First-principles data

## tetragonal Zr2MoAu in P4/mmm
AM05 results
density of states within about 0.2 eV of the Fermi level: 0.789 states/eV per atom
mean Fermi velocity: 3.976 10⁵ m/s

## tetragonal CaIrSn3 in I4mm
DFT-PBEsol results
density of states within about 0.2 eV of the Fermi level: 0.366 states/eV per atom
shear modulus (Hill average): 14.48 GPa
Young's modulus (Hill average): 40.90 GPa
elastic constant C11: 111.7 GPa
elastic constant C12: 46.78 GPa
elastic constant C13: 68.74 GPa

## monoclinic FeNi2S4 in C2/m
DFT-r2SCAN results
remark: doubtful
density of states within about 0.2 eV of the Fermi level: 0.409 states/eV per atom
spin polarisation near the Fermi level: -60.34 %
largest spin moment on one atom: 3.396 μB

## GaAlNAs in P-4m2, on the lattice of GaAlNP
DFT (LDA) results
density of states within about 0.2 eV of the Fermi level: 0.151 states/eV per atom

## Fe2Al3 in P-3m1, on the lattice of Fe2Ga3
MS-PBEl results
density of states within about 0.2 eV of the Fermi level: 0.550 states/eV per atom
spin polarisation near the Fermi level: -52.99 %
largest spin moment on one atom: 2.099 μB

## MgSn3 in I4/mmm
WC results
remark: doubtful
density of states within about 0.2 eV of the Fermi level: 0.526 states/eV per atom
mean Fermi velocity: 9.849 10⁵ m/s

## cubic Ni3Sb in Pm-3m
DFT-PBEsol results
density of states within about 0.2 eV of the Fermi level: 0.890 states/eV per atom
mean Fermi velocity: 2.741 10⁵ m/s
Drude plasma energy (mean over directions): 4.167 eV
resistivity times mean free path, ρλ (mean over directions): 8.471 10⁻¹⁶ Ω m²

## orthorhombic SnAs3 in Pmm2
PBEsol+D3(BJ) results
density of states within about 0.2 eV of the Fermi level: 0.453 states/eV per atom

## tetragonal MgPt2In in P4/mmm, in the unit cell of MgNi2In
DFT-PBEsol results
density of states within about 0.2 eV of the Fermi level: 0.384 states/eV per atom
mean Fermi velocity: 7.720 10⁵ m/s
Drude plasma energy (mean over directions): 7.624 eV
Drude plasma energy (in the basal plane): 7.370 eV
Drude plasma energy (along c): 8.107 eV
resistivity times mean free path, ρλ (mean over directions): 8.165 10⁻¹⁶ Ω m²

## tetragonal RuCu in P4/mmm, in the unit cell of RuIr
DFT (LDA) results
density of states within about 0.2 eV of the Fermi level: 1.601 states/eV per atom
mean Fermi velocity: 3.220 10⁵ m/s
largest spin moment on one atom: 0.000 μB

## rhombohedral NbP (niobium monophosphide) in R3m
rSCAN results
density of states within about 0.2 eV of the Fermi level: 0.705 states/eV per atom
mean Fermi velocity: 3.852 10⁵ m/s

## rock salt tantalum(IV) carbide in Fm-3m, (110) in-plane biaxial strain of -0.8%
optB86b-vdW results
density of states within about 0.2 eV of the Fermi level: 0.312 states/eV per atom
mean Fermi velocity: 9.483 10⁵ m/s
Drude plasma energy (mean over directions): 8.249 eV
resistivity times mean free path, ρλ (mean over directions): 6.980 10⁻¹⁶ Ω m²
measured: unstrained TaC (Fm-3m): plasma energy 7.9 eV (fit to optical phase data)

## tetragonal Hf3Si2 in P4/mbm, (110) in-plane biaxial strain of -2%
DFT (LDA) results
density of states within about 0.2 eV of the Fermi level: 0.706 states/eV per atom

## MgPd2Cd3 in P6/mmm, on the lattice of MgPd2Zn3
r2SCAN+SOC results
density of states within about 0.2 eV of the Fermi level: 0.315 states/eV per atom

## orthorhombic Ag2Au in Cmcm
r2SCAN+rVV10 results
density of states within about 0.2 eV of the Fermi level: 0.269 states/eV per atom

## CaZnAgGa in F-43m, on the lattice of CaMgAgGa
DFT-PBEsol results
density of states within about 0.2 eV of the Fermi level: 0.444 states/eV per atom
mean Fermi velocity: 7.632 10⁵ m/s
Drude plasma energy (mean over directions): 5.839 eV
resistivity times mean free path, ρλ (mean over directions): 12.06 10⁻¹⁶ Ω m²

## cubic Ba2HgIn in Fm-3m
DFT-HSE06 results
density of states within about 0.2 eV of the Fermi level: 0.776 states/eV per atom
mean Fermi velocity: 4.665 10⁵ m/s

## cubic MgCu4In in F-43m, in the unit cell of YCu4In
DFT-r2SCAN results
density of states within about 0.2 eV of the Fermi level: 0.455 states/eV per atom

## Ru5Ga in Cmmm
DFT (LDA) results
density of states within about 0.2 eV of the Fermi level: 1.216 states/eV per atom

## Pb2SnNbO6 in R3m
r2SCAN+rVV10 results
density of states within about 0.2 eV of the Fermi level: 0.283 states/eV per atom

## CaAl in Cmcm
DFT-PBEsol results
density of states within about 0.2 eV of the Fermi level: 0.543 states/eV per atom
mean Fermi velocity: 5.550 10⁵ m/s
shear modulus (Hill average): 26.10 GPa
Young's modulus (Hill average): 63.51 GPa
Poisson's ratio (Hill average): 0.217
longitudinal speed of sound in a polycrystal: 5.812 km/s

## L21 Co2MnGa
r2SCAN+SOC results
density of states within about 0.2 eV of the Fermi level: 0.688 states/eV per atom
largest spin moment on one atom: 3.039 μB
largest orbital moment on one atom, in size: 0.013 μB
measured: ordered moment 3 μB (L21, for Mn)

## PdCo3Si4 in R3
DFT-r2SCAN results
density of states within about 0.2 eV of the Fermi level: 0.419 states/eV per atom
shear modulus (Hill average): 94.07 GPa
Young's modulus (Hill average): 247.6 GPa
elastic constant C11: 352.6 GPa
elastic constant C12: 154.9 GPa
elastic constant C13: 158.5 GPa

## orthorhombic ordered Ti0.25Hf0.75B in Pmm2
DFT (LDA) results
density of states within about 0.2 eV of the Fermi level: 0.611 states/eV per atom